Calculated properties

Crystal; Space group; System; Functional; Calculated electronic band gap [eV]; experiment
1T-TaSe2; P-3m1; under 2 GPa pressure; rev-vdW-DF2; 0.00; TaSe2 (P63/mmc) at ambient pressure: band gap 0 eV (a metal, no gap)
Lu2O2Se; P-3m1; -; DFT-PBEsol; 1.91; -
BaTiO2S; Pm; -; hybrid DFT (HSE06); 2.79; -
Ta3VO10; Pm; +1% biaxial strain in the (001) plane; DFT-PBE; 1.41; -
Ge4Si; Imma; +3% biaxial strain in the (001) plane, other dimensions held; GFN1-xTB (tight binding); 0.00; unstrained Ge0.8Si0.2 (diamond, random alloy, Fd-3m): band gap 0.85 eV (300 K)
PbGe3; P-6m2; in the SnGe3 lattice; DFT-PBEsol; 0.00; -
In6PNAs2Sb2; Cm; +2.4% shear, axes [100] and [010]; hybrid DFT (HSE06); 0.00; -
MoWSSe3; P3m1; -; rev-vdW-DF2; 0.78; -